BiCuSe2 (Pnma), temp. 300 K by r²SCAN+rVV10 → median speed (heat carriers along the worst direction) 0.95 km/s, median lifetime (heat carriers along the worst direction) 33 ps
Cs2O4W (Pnma) by r2SCAN → mean phonon frequency (Cs) 59 cm-1, mean phonon frequency (W) 184 cm-1, mean phonon frequency (O) 406 cm-1
PbAl2S4 (Cccm), electrons by HSE06 with spin–orbit coupling → Seebeck coefficient at 600 K (doping 1e+18 per cm³) -610 μV/K, Seebeck coefficient at 600 K (doping 1e+19 per cm³) -413 μV/K, Seebeck coefficient at 600 K (doping 1e+20 per cm³) -220 μV/K, Seebeck coefficient at 600 K (doping 1e+21 per cm³) -74 μV/K
AgBaS3Y (Cmcm), mobile holes (h⁺) by HSE06 with spin–orbit coupling → Seebeck coefficient at 900 K (doping 1e+18 per cm³) 701 μV/K, Seebeck coefficient at 900 K (doping 1e+19 per cm³) 504 μV/K, Seebeck coefficient at 900 K (doping 1e+20 per cm³) 311 μV/K, Seebeck coefficient at 900 K (doping 1e+21 per cm³) 142 μV/K
Nb5Ni4P4 (I4/m) by r2SCAN → resistivity rise at 300 K 0.39 % per K, resistivity at 77 K 5.9 μΩ cm, resistivity of 8nm wire along best of three axes at 300 K 71 μΩ cm, current weighted mean free path at 300 K 4.7 nm, Drude lifetime at 300 K 15 fs, electronic thermal conductivity by Wiedemann Franz at 300 K 14 W/(m K)
Cd2Na3O6Sb (C2/m), temp. 300 K by r2SCAN → lattice thermal conductivity within one 100 nm grain (a) 3.4 W/(m K), lattice thermal conductivity within one 100 nm grain (b) 3.3 W/(m K), lattice thermal conductivity within one 100 nm grain (c) 2.2 W/(m K)
Sr2B2S5 (P1) by r²SCAN+rVV10 and r²SCAN → largest longitudinal e 0.18 C/m², largest longitudinal d 7.6 pC/N, largest shear d 18.7 pC/N, size of hydrostatic d 8.2 pC/N, largest longitudinal g 137 mV m/N, largest thickness coupling k2 0.9 %
F2MgSSr (P4mm) by r2SCAN → elastic constant (C11) 134 GPa, elastic constant (C12) 46.4 GPa, elastic constant (C13) 54.4 GPa, elastic constant (C33) 59.4 GPa, elastic constant (C44) 25.3 GPa, elastic constant (C66) 58.4 GPa
Fe2O5Sr2 (Ima2) by r²SCAN+U → net magnetic moment 0.00 μB/atom
Zr5NiSb3 (P63/mcm) by r2SCAN → mean linear thermal expansion (100 K) 7.1 ppm/K, mean linear thermal expansion (200 K) 9.4 ppm/K, mean linear thermal expansion (300 K) 9.9 ppm/K, mean linear thermal expansion (400 K) 10.2 ppm/K, mean linear thermal expansion (500 K) 10.3 ppm/K, mean linear thermal expansion (700 K) 10.5 ppm/K
YInSeS (P-6m2) by r²SCAN+rVV10 and r²SCAN → mean longitudinal polar phonon 23 meV
BCuSe2 (Pna2_1) by r2SCAN (remark: signs depend on the cell's orientation) → piezoelectric strain coefficient (d15) -0.9 pC/N, piezoelectric strain coefficient (d24) -1.6 pC/N, piezoelectric strain coefficient (d31) -0.2 pC/N, piezoelectric strain coefficient (d32) -0.5 pC/N, piezoelectric strain coefficient (d33) 1.1 pC/N
As4Fe (C2/m), mobile holes (h⁺) by r²SCAN with spin–orbit coupling (remark: The undoped crystal's own electrons and holes change the coefficient by 10 μV/K or more up to 10¹⁸ per cm³ at 300 K, up to 10¹⁹ at 600 K and up to 10²⁰ at 900 K, and the second set's often at heavier doping and lower temperature too. Those values hang on the gap, and on giving electrons and holes the same relaxation time. r2SCAN usually makes a gap too narrow. HSE06 gives these bands a gap of 0.66 eV) → Seebeck coefficient at 600 K (doping 1e+18 per cm³) 134 μV/K, Seebeck coefficient at 600 K (doping 1e+19 per cm³) 254 μV/K, Seebeck coefficient at 600 K (doping 1e+20 per cm³) 145 μV/K, Seebeck coefficient at 600 K (doping 1e+21 per cm³) 67 μV/K
D022 Ni3Ta (I4/mmm) by PBEsol with spin–orbit coupling → resistivity at 300 K (a) 8.7 μΩ cm, resistivity at 300 K (c) 13 μΩ cm
AsFO4Zr (C2/m), temp. 600 K by r2SCAN → lattice thermal conductivity (a) 2.8 W/(m K), lattice thermal conductivity (b) 2.3 W/(m K), lattice thermal conductivity (c) 2.4 W/(m K)
AgP2 (P2_1/c), mobile holes (h⁺) by HSE06 with spin–orbit coupling → highest power factor over relaxation time (300 K) 7.5 ×10¹⁰ W/(m K² s), highest power factor over relaxation time (600 K) 25 ×10¹⁰ W/(m K² s), highest power factor over relaxation time (900 K) 45 ×10¹⁰ W/(m K² s)
AgF6KRb (Cm) by r2SCAN → rms displacement at 298 K (Ag, a) 0.103 Å, rms displacement at 298 K (Ag, b) 0.107 Å, rms displacement at 298 K (Ag, c) 0.120 Å, rms displacement at 298 K (F, a) 0.151 Å, rms displacement at 298 K (F, b) 0.155 Å, rms displacement at 298 K (F, c) 0.158 Å
Ni7Pt (Fm-3m) by PBEsol → plasma energy (carriers by spin, majority) 4.2 eV, states at Fermi level (carriers by spin, majority) 0.17 per eV per atom, electron phonon coupling lambda (carriers by spin, majority) 0.066, transport electron phonon coupling (carriers by spin, majority) 0.067, plasma energy (carriers by spin, minority) 4.3 eV, states at Fermi level (carriers by spin, minority) 1.51 per eV per atom
parawollastonite (CaO3Si) (P2_1/c), temp. 300 K by r2SCAN → lattice thermal conductivity 4.5 W/(m K), isotopically pure lattice thermal conductivity 4.6 W/(m K), lattice thermal conductivity in 100 nm grains 3.2 W/(m K), lattice thermal diffusivity 2.1 mm²/s, isochoric heat capacity 2.13 MJ/(m³ K), heat capacity weighted anharmonic linewidth percent of frequency 2.0; vs experimental value: CaO3Si (wollastonite, P-1): thermal conductivity = 4.03 W/(m K) (polycrystal, 298 K, average over crystal orientations)
Bi2O2Se (C2/c) by r²SCAN+rVV10 and r²SCAN → strongest Raman line 79 cm-1, strongest Raman line percent of area 28, strongest Raman line efficiency 11000 ×10⁻⁹ per cm per sr, total Raman efficiency 40000 ×10⁻⁹ per cm per sr, mean electronic permittivity 10.20; vs experimental value: Bi2O2Se (I4/mmm): electronic permittivity = 13.3 (single crystal, in the basal plane, infrared reflectivity fit)
braunite Mn7O12Si, temp. 300 K by r²SCAN+U → cubic forces at classical thermal displacements percent of harmonic 14, four phonon percent of heat carrying phonons scattering 14, tunnelling percent of conductivity 31
MgO12Ru2Sr6 (C2/m) by r2SCAN → vibrational free energy (50 K) 56 meV/atom, vibrational free energy (100 K) 54 meV/atom, vibrational free energy (200 K) 43 meV/atom, vibrational free energy (298 K) 23 meV/atom, vibrational free energy (600 K) -76 meV/atom, vibrational free energy (1000 K) -264 meV/atom
HfNi4Sb4Ti2 (I-42m) by r2SCAN → largest shear thickness coupling k2 0.5 %, largest clamped film e31f 0.29 C/m², largest harvesting figure 0.39 GPa
wurtzite ZnSe (P63mc), holes by r²SCAN with spin–orbit coupling → Seebeck coefficient at 600 K (doping 1e+18 per cm³) 596 μV/K, Seebeck coefficient at 600 K (doping 1e+19 per cm³) 400 μV/K, Seebeck coefficient at 600 K (doping 1e+20 per cm³) 215 μV/K, Seebeck coefficient at 600 K (doping 1e+21 per cm³) 83 μV/K